HfSiC2 (No. 160) (-2% [0001] uniaxial strain) was studied in optB88-vdW (remark: doubtful), where its average electron effective mass equals 0.67 m0. CaGa2 (R-3m) was studied in DFT-LDA, where its D(E) averaged from about 0.2 eV below to about 0.2 eV above E_F equals 0.484 states/eV per atom and its mean Fermi speed equals 6.945 10⁵ m/s. ScCuS2 (No. 156) (+0.8% [0001] uniaxial strain) was studied in GLLB-SC, where its computed bandgap equals 2.0 eV. Experiment gives unstrained ScCuS2 (P3m1) a band gap of 2.05 eV (powder, diffuse reflection spectroscopy). Ir2B (No. 225) was studied in r2SCAN meta-GGA, where its D(E) averaged from about 0.2 eV below to about 0.2 eV above E_F equals 0.932 states/eV per atom, its mean Fermi speed equals 6.482 10⁵ m/s, its ħω_p (directional average) equals 10.46 eV and its orientation-averaged ρλ product equals 3.584 10⁻¹⁶ Ω m². Within DFT-LDA, LiBaAs (No. 187) (P = 1 GPa) is found to have a computed lowest direct bandgap of 0.538 eV. Within RPBE, ZnCS3 (R-3c) is found to have a computed bandgap of 0.8 eV. PdTe2 (P-3m1) (-4.5% uniaxial strain along [11-20], other dimensions held) was studied in GGA-PBEsol, where its dimensionless electron–phonon coupling λ_el-ph equals 0.448 and its electron mean free path λ (300 K) equals 9.554 nm. In experiments on unstrained PdTe2 (P-3m1), the electron–phonon coupling constant is 0.59 (polycrystal, by McMillan's formula, McMillan formula with mu* = 0.13). zinc-blende ZnS ((001) biaxial strain, ε = +3%) was studied in GW (G₀W₀@PBE), where its computed bandgap equals 3.1 eV. In the lab, unstrained ZnS (zincblende, F-43m) shows a band gap of 3.8 eV (direct). Within GGA-PBE, Li2O (dilithium oxide) (No. 225) (P = 5 GPa) is found to have a m_h* (harmonic average over directions) of 1.332 m0. Within GFN1-xTB (tight binding), β-carborundum ((001) biaxial strain, ε = -3.6%) is found to have a total energy per atom referenced to zero strain of 33.54 meV/atom and a mean in-plane stress (negative in compression) of -13.67 GPa. ScInGaN3 (No. 156) was studied in HSE06 hybrid DFT, where its computed bandgap equals 2.9 eV. Within GGA-PBEsol, Ti2CGe MAX phase ((0001) biaxial strain, ε = +2%) is found to have an a of 3.114 Å, a cell parameter along the c axis of 12.72 Å, a ρ_calc of 5.606 g/cm3, an average nearest-neighbor distance of 2.275 Å, a shortest C nearest-neighbour distance of 2.124 Å and a longest C–X distance (X = first-shell neighbor) of 2.124 Å. As measured, unstrained Ti2CGe (MAX phase, P63/mmc) has a = 3.07, c = 12.93 Å. As measured, unstrained Ti2CGe (P63/mmc) has a density of 5.68 g/cm³ (theoretical density from lattice parameters).